Simulation summary

Formula; Space group; Case; Theory; Average volume per atom [Å3/atom]; lab value
α-gallium; -; at 4 GPa; PBE; 18.9; Ga (Cmce) at ambient pressure: volume 19.59 Å³/atom (diffraction)
TiPtSi2; Pmn21; +0.75% biaxial strain in the (001) plane; PBE; 14.7; -
CoNi2RuSi8; R3m; at 2 GPa; PBEsol; 13.1; -
δ-MoN; P63mc; -2% biaxial strain in the (0001) plane; PET-OMAD-S (machine-learned potential); 9.6; unstrained MoN (P63mc): volume 10.01 Å³/atom (diffraction)
Co4GeSi3; R3; -; GFN1-xTB (tight binding); 11.6; -
HfSe6SnZr; P3m1; -; PBE+D3(BJ); 24.8; -
TiW2NbO8; Pmmm; -; PBEsol; 11.0; -
Ga3P2As; Imm2; -; PBEsol; 20.9; -